r2SCAN meta-GGA gives tetragonal ZrTa₂C₂Si [I4mm] a D_calc of 9.769 g/cm³, a ⟨d_NN⟩ of 2.227 Å, a lattice constant a of 3.321 Å, a lattice constant c of 15.57 Å and an average distance from the Zr site to its 5 nearest neighbors of 2.337 Å.
GGA-PBEsol gives NbRuB [P-62m] a D_calc of 9.414 g/cm³, a ⟨d_NN⟩ of 2.345 Å, a lattice constant a of 6.242 Å, a lattice constant c of 3.212 Å and an average distance from the Ru site to its 12 nearest neighbors of 2.577 Å.
r2SCAN meta-GGA gives cubic lanthanum tungsten fluoride (LaWF₆) [Fm-3m] a D_calc of 4.327 g/cm³, a ⟨d_NN⟩ of 2.069 Å, a lattice constant a of 8.752 Å and an average distance from the La site to its 6 nearest neighbors of 2.347 Å.
r2SCAN meta-GGA gives orthorhombic intermetallic CrAl₂Ga₂ [Fmmm] a D_calc of 4.580 g/cm³, a ⟨d_NN⟩ of 2.434 Å, a lattice constant a of 5.650 Å, a length of lattice vector b of 7.885 Å, a lattice constant c of 7.989 Å and an average distance between Ga and its 2 nearest neighbours of 2.425 Å.
GGA-PBEsol predicts that tetragonal Ti₂SnCGe₂ [I-4m2] has a D_calc of 5.043 g/cm³, a ⟨d_NN⟩ of 2.305 Å, a lattice constant a of 3.743 Å, a lattice constant c of 17.47 Å and an average distance from the Ti site to its 2 nearest neighbors of 2.015 Å.
r2SCAN meta-GGA predicts that tetragonal intermetallic MgLaGa₂ [P4/mmm] has a D_calc of 5.398 g/cm³, a ⟨d_NN⟩ of 3.177 Å, a lattice constant a of 4.619 Å, a lattice constant c of 4.364 Å and an average distance from the Ga site to its 12 nearest neighbors of 3.207 Å.
GGA-PBEsol gives HfAu4Al [Cmmm] a D_calc of 16.08 g/cm³, a ⟨d_NN⟩ of 2.820 Å, a lattice constant a of 4.891 Å, a length of lattice vector b of 8.594 Å, a lattice constant c of 4.881 Å and an average distance from the Al site to its 10 nearest neighbors of 2.834 Å.
r²SCAN+D3(BJ) gives triclinic ZrTeSe₂S₂ [P-1] a D_calc of 4.815 g/cm³, a ⟨d_NN⟩ of 2.634 Å, a lattice constant a of 7.114 Å, a length of lattice vector b of 7.159 Å, a lattice constant c of 7.566 Å and an average distance from the Zr site to its 6 nearest neighbors of 2.643 Å.
r2SCAN meta-GGA predicts that monoclinic Mg₂TeS [Pm] has a D_calc of 3.120 g/cm³, a ⟨d_NN⟩ of 2.548 Å, a lattice constant a of 7.411 Å, a length of lattice vector b of 4.308 Å, a lattice constant c of 10.70 Å and a lattice angle β of the conventional cell of 103.3 degrees.
r2SCAN meta-GGA gives tetragonal GeZr₃O₈ [I-42m] a D_calc of 5.968 g/cm³, a ⟨d_NN⟩ of 1.944 Å, a lattice constant a of 5.015 Å, a lattice constant c of 10.49 Å and an average distance from the Ge site to its 4 nearest neighbors of 1.776 Å. Experiment gives GeZr3O8 (I-42m) a = 5.005, c = 10.452 Å (diffraction).
r²SCAN+D3(BJ) gives trigonal Zr₂SSe₂Te [P3m1] a D_calc of 5.234 g/cm³, a ⟨d_NN⟩ of 2.681 Å, a lattice constant a of 3.804 Å, a lattice constant c of 12.66 Å and an average distance from the Zr site to its 6 nearest neighbors of 2.712 Å.
r2SCAN meta-GGA gives cubic titanium rhodium arsenide (TiRhAs) [F-43m] a D_calc of 7.448 g/cm³, a ⟨d_NN⟩ of 2.538 Å, a lattice constant a of 5.860 Å and an average distance from the Rh site to its 8 nearest neighbors of 2.538 Å.
HSE06 hybrid DFT gives hexagonal cadmium mercury sulfide (Cd₂HgS₃) [P6₃mc] a D_calc of 5.625 g/cm³, a ⟨d_NN⟩ of 2.552 Å, a lattice constant a of 4.178 Å, a lattice constant c of 20.37 Å and an average distance from the Hg site to its 4 nearest neighbors of 2.562 Å.
r2SCAN meta-GGA predicts that BaPdGaSi2 [I4mm] has a D_calc of 5.924 g/cm³, a ⟨d_NN⟩ of 2.674 Å, a lattice constant a of 4.438 Å, a lattice constant c of 10.52 Å and an average distance from the Ga site to its 5 nearest neighbors of 2.678 Å.
r2SCAN meta-GGA gives tetragonal beryllium cadmium telluride (BeCd₃Te₄) [I-42m] a D_calc of 5.633 g/cm³, a ⟨d_NN⟩ of 2.610 Å, a lattice constant a of 6.336 Å, a lattice constant c of 12.58 Å and an avg. 1NN shell distance (Te site) of 2.474 Å.
GGA-PBEsol gives In4SnPb3 [C222] a D_calc of 9.031 g/cm³, a ⟨d_NN⟩ of 3.352 Å, an average distance between Sn and its 12 nearest neighbours of 3.382 Å and an average distance between Pb and its 12 nearest neighbours of 3.397 Å.